Computed values

crystal; space group; case; measured; method; result
cesium silver indium chloride double perovskite; Fm-3m, #225; -; -; rev-vdW-DF2; computed Eg (direct) 0.87 eV
alpha-K2Hg3Sn2S8; -; -; -; PBE0; computed Eg (direct) 3.61 eV
Na1 O4 V2; C2/c, #15; -; volume = 11.58 Å³/atom (293 K, diffraction); rev-vdW-DF2; cell volume per atom 11.2 Å3/atom
monoclinic gallium(III) selenide; -; single point on the r2SCAN geometry; band gap = 1.98 eV (β, 300 K, indirect, optical absorption); B3LYP; computed band gap 2.36 eV